With r2SCAN meta-GGA, we obtain for Bi12In3CrO28 (P1, no. 1) a mass per unit volume of 8.55 g cm⁻³, an E_hull (compound itself excluded from the hull) of 71 meV per atom and a cohesive energy of 4.00 eV per atom.
Calculations on the (100) perovskite CaNbO3 surface with r2SCAN+rVV10 yield a WF of 3.05 eV.
Calculations on the Nb_Si defect in open-framework Si (Si24) with r2SCAN, against HSE06's band edges yield a depth of the donor charge transition level from the CBM of 0.66 eV, an acceptor ionization energy of 0.74 eV and a depth of the defect's deepest level from the nearer band edge of 0.37 eV.
As measured, Cu2ZnSiTe4 (tetragonal, I-42m) has a band gap of 1.47 eV. With HSE06 hybrid DFT, we obtain for kesterite Cu2ZnSiTe4 a calculated energy band gap of 1.27 eV.
With HSE06 hybrid DFT, we obtain for zircon-type TbAsO4 (remark: 4f levels left out) a calculated energy band gap of 6.13 eV.
In the lab, PdSbSe (P213) shows a volume of 21.08 Å³/atom (diffraction). Calculations on PdSbSe (P213, no. 198) with r2SCAN+rVV10 yield a volume of 21.4 A^3/atom.
With an optimally tuned hybrid (PBE-based), we obtain for schmitterite (UTeO5) a tuned short-range Hartree–Fock exchange fraction of 22.9 % and a spread of the WF selected for tuning of 0.97 Å².
With r2SCAN meta-GGA, we obtain for Ti4InN (Cmcm, no. 63) a calculated energy band gap of 0.00 eV.
With HSE06 hybrid DFT, we obtain for Cu2HgGeTeS3 (Cm, no. 8) a calculated minimum direct energy gap of 0.85 eV and a calculated electronic band gap Eg with SOC included of 0.79 eV.
With r2SCAN meta-GGA, we obtain for CoAl3 (P63/mmc) a volume of 13.8 A^3/atom.
With RPA, on RPBE's structures, we obtain for the (11-21) TmNb2B6 surface (P6/mmm, no. 191) a CO adsorption energy (RPA) of -1.09 eV.
Calculations on the (110) surface of Cd4Te2SeS (I-4) (against: CdTe) with band alignment (HSE06, as a correction to r2SCAN+rVV10) yield a HSE06 CBO vs. CdTe of -0.28 eV, a hole barrier height Φh from CdTe (HSE06) of 0.25 eV and a lower of the HSE06 electron and hole injection barriers from CdTe of -0.28 eV.